DFT results

MgPd₂PtN₃F₃ (space group Pm, no. 6) was studied in DFT-LDA, where its calculated bandgap equals 0.0 eV. Within r2SCAN meta-GGA, the (010) face of Zn₂CdHg₃Te₆ (space group Cm, no. 8) (13.4 Å thick) is found to have a calculated bandgap of 1.3 eV. Within DFT (PBE), the (100) face of W₂Mo₃ (space group C2/m, no. 12) (10.5 Å thick) is found to have a calculated bandgap of 0.0 eV. Hf2ZrS5Se (space group Cm) was studied in PBE+D3(BJ), where its calculated bandgap equals 0.7 eV. MoSTe (space group Cm, no. 8) was studied in GLLB-SC, where its calculated bandgap equals 1.1 eV. Within DFT (PBE), the (110) face of InSb (18.8 Å thick) is found to have a calculated bandgap of 0.2 eV. Experiment gives bulk InSb (ZnS type, F-43m) a band gap of 0.17 eV (298 K). Within DFT (PBEsol), the (100) face of monoclinic AlNbO₄ (space group C2/m, no. 12) (5.8 Å thick) is found to have a calculated bandgap of 3.7 eV. A film with its surfaces parallel to the (110) planes of Ni (thickness ≈ 7 Å) was studied in DFT (PBEsol), where its calculated bandgap equals 0.0 eV. Hf₂Te₂H₃F (space group Fmmm, no. 69) was studied in HSE06 hybrid DFT, where its calculated bandgap equals 0.0 eV. The (100) face of HfTiO₄ (space group C2/m, no. 12) (15.1 Å thick) was studied in DFT (PBEsol), where its calculated bandgap equals 2.3 eV. As measured, HfTiO4 (orthorhombic, Pbcn) has an optical gap of 3.42 eV (film, annealed, indirect allowed transition, XPS Hf:Ti 0.38:0.62, optical absorption). A 2D slab of 10H-PbI₂ (space group P3m1, no. 156) (layer number N = 1) was studied in HSE06@PBE, where its calculated bandgap equals 3.2 eV. Measurements on PbI2 (R-3m) find a band gap of 2.98 eV (film, 1 layer, scanning tunnelling spectroscopy). MnFePtCo (space group P4mm, no. 99) was studied in DFT (PBE), where its calculated bandgap equals 0.0 eV. A 2D slab of 3R-NbS₂ (layer number N = 1) was studied in LDA (VWN), where its calculated bandgap equals 0.0 eV. In the lab, bulk NbS2 (2H, P63/mmc) shows a band gap of 0 eV (a metal, no gap). Within DFT (PBEsol), the (110) face of RuO₂ (space group I4₁/amd, no. 141) (6.7 Å thick) is found to have a calculated bandgap of 0.0 eV. In the lab, bulk RuO2 (P42/mnm) shows a band gap of 0 eV (a metal, no gap). Within r2SCAN meta-GGA, HfTa2Nb2C5 (space group Cm) is found to have a calculated bandgap of 0.0 eV. The (001) face of C11b NbSi₂ (4.1 Å thick) was studied in DFT (PBEsol), where its calculated bandgap equals 0.0 eV. As measured, bulk NbSi2 (P6222) has a band gap of 0 eV (a metal, no gap). Within HSE06 hybrid DFT, the (10-10) surface of wurtzite CdSe (space group P63mc) (3.8 Å film) is found to have a calculated bandgap of 2.6 eV. As measured, bulk CdSe (α, P63mc) has a band gap of 1.74 eV (298 K). cubic Si₃N₄ was studied in PBE0, where its calculated bandgap equals 5.4 eV. Experimentally, Si3N4 (Fd-3m) has a band gap of 4.8 eV (c (cubic)). Within GLLB-SC, W₂SSe₃ (space group C2/m, no. 12) is found to have a calculated bandgap of 1.3 eV. The (001) face of Ru₂Al₃ (space group I4/mmm, no. 139) (7.1 Å thick) was studied in DFT (PBEsol), where its calculated bandgap equals 0.0 eV. Within DFT (PBEsol), the (100) face of PtIrSi₂ (space group Pmn2₁, no. 31) (7.1 Å thick) is found to have a calculated bandgap of 0.0 eV. Within DFT (PBEsol), a film with its surfaces parallel to the (001) planes of MgMnGe (approx. thickness 13 Å, Cd instead of the outermost Mg) is found to have a calculated bandgap of 0.0 eV. Within HSE06 hybrid DFT, BaCa₂F₆ (space group C2/m, no. 12) is found to have a calculated bandgap of 8.7 eV. Within HSE06 hybrid DFT, the (100) surface of InAlP2 (space group Pmn21) (4.0 Å film) is found to have a calculated bandgap of 2.9 eV. In the lab, Al0.5In0.5P (alloy, F-43m) shows a smallest direct gap of 2.61 eV (film, 6e+17 carriers per cm³, p-type cladding layer in laser structure, photoreflectance).